In experiments on MgF2 (P42/mnm), the volume is 10.87 Å³/atom (diffraction).
Task: estimate the r²SCAN result for magnesium fluoride (No. 60).
Answer: volume 10.7 Å³ per atom

Q: What does r²SCAN give for AgAsTeO6 (P-31c)?
A: The volume is 12.9 Å³ per atom.

Q: What does r2SCAN+rVV10 give for CdAg2Br4 (No. 65)?
A: The volume is 26.5 Å³ per atom.

Q: What does r²SCAN give for Gd2Co7-type Ni7Y2?
A: The volume is 13.8 Å³ per atom.

Q: What does r²SCAN give for KGeP (No. 186)?
A: The volume is 25.2 Å³ per atom.

In experiments on AlCaSiO4F (C2/c), the volume is 10.75 Å³/atom (diffraction).
Task: estimate the r²SCAN result for titanite-type AlCaSiO4F.
Answer: volume 10.8 Å³ per atom

Q: What does revTPSS give for Ni3Nb2Ge (No. 194)?
A: The volume is 13.1 Å³ per atom.

In experiments on V2C (Pbcn), the volume is 10.99 Å³/atom (diffraction).
Task: estimate the r²SCAN result for V2C (Pbcn).
Answer: volume 10.8 Å³ per atom

Task: estimate the r²SCAN result for MnBa2O4 (No. 139).
Answer: volume 14.8 Å³ per atom

Task: estimate the optB86b-vdW result for GaPSe2S2 (No. 16).
Answer: volume 26.5 Å³ per atom

Q: What does r2SCAN+rVV10 give for SrLi2SiSe4 (No. 121)?
A: The volume is 23.3 Å³ per atom.

Q: What does GGA-PBEsol give for Sr6Ni (Cmcm)?
A: The volume is 44.0 Å³ per atom.

When Mn23Ho6 (Fm-3m) is measured, the volume is 16.20 Å³/atom (diffraction).
Q: What does r²SCAN give for Mn23Ho6 (No. 225)?
A: The volume is 17.6 Å³ per atom.

Q: What does r2SCAN+U give for W2CoYO8 (No. 3)?
A: The volume is 11.9 Å³ per atom.

Q: What does r²SCAN give for LiScO2 (I41/amd)?
A: The volume is 10.1 Å³ per atom.

When TaC (Fm-3m) is measured, the volume is 11.04 Å³/atom (diffraction).
Q: What does r²SCAN give for B1 tantalum monocarbide?
A: The volume is 11.1 Å³ per atom.

Measurements on ReNa5O6 (C2/m) find a volume of 10.83 Å³/atom (diffraction).
Q: What does r²SCAN give for ReNa5O6 (No. 12)?
A: The volume is 11.8 Å³ per atom.

Q: What does r²SCAN give for Mg2Si2SbP3 (No. 5)?
A: The volume is 22.8 Å³ per atom.

Task: estimate the r²SCAN result for CaZn2N2 (P-3m1).
Answer: volume 12.2 Å³ per atom

As measured, Be17Ca12O29 (F-43m) has a volume of 11.89 Å³/atom (diffraction).
Task: estimate the r²SCAN result for Be17Ca12O29 (No. 216).
Answer: volume 11.8 Å³ per atom

Task: estimate the r²SCAN result for Sr6N3HBr2 (No. 164).
Answer: volume 22.9 Å³ per atom

Q: What does r²SCAN give for Ga3Fe3Mn2 (No. 47)?
A: The volume is 12.9 Å³ per atom.

Task: estimate the r²SCAN result for Co2CaH6 (No. 51).
Answer: volume 8.1 Å³ per atom

As measured, Bi2Te3 (R-3m) has a volume of 33.95 Å³/atom (diffraction).
Task: estimate the vdW-DF-cx result for alpha-bismuth(III) telluride.
Answer: volume 33.9 Å³ per atom